Calculated properties

Calculations on ordered Sn<sub>0.5</sub>Ge<sub>0.25</sub>Si<sub>0.25</sub> [R3m, rhombohedral] (-1.5% (0001) biaxial strain) with PET-OMAD-S (machine-learned potential) yield an average volume per atom of 27 A^3/atom. With TASK, we obtain for Cs<sub>2</sub>PbGeBr<sub>6</sub> [R-3, rhombohedral] (3 GPa) a calculated E<sub>g</sub>^dir of 1.649 eV. Calculations on SrAg<sub>2</sub>S<sub>2</sub> [P-3m1, trigonal] with HSE06 hybrid DFT yield an average electron effective mass of 0.21 m_e. With rev-vdW-DF2, we obtain for tetragonal germanium monophosphide a calculated energy band gap of 0.0 eV. When GeP (C2/m) is measured, the band gap is 0.9 eV. With HSE06 hybrid DFT, we obtain for TlCdInBr6 [P312] an a of 7.103 angstrom, a c lattice constant of 7.407 angstrom, a ρ of 4.674 g/cm³, a mean nearest-neighbour (NN) spacing of 2.783 angstrom and an avg. distance from Br to its 2 NNs of 2.743 angstrom. With r2SCAN meta-GGA, we obtain for SrCaRu2Ge2 [P4mm] a formation enthalpy of -0.6 eV atom⁻¹. Calculations on LaIn<sub>2</sub>BiTe<sub>4</sub> [P2/m, monoclinic] with DFT (PBEsol) yield a formation enthalpy of -0.6 eV atom⁻¹. With DFT-LDA, we obtain for WMoRu<sub>4</sub>Ag<sub>2</sub> [Amm2, orthorhombic] (remark: doubtful: it includes the strain energy of another functional's geometry) a formation enthalpy of 0.3 eV atom⁻¹.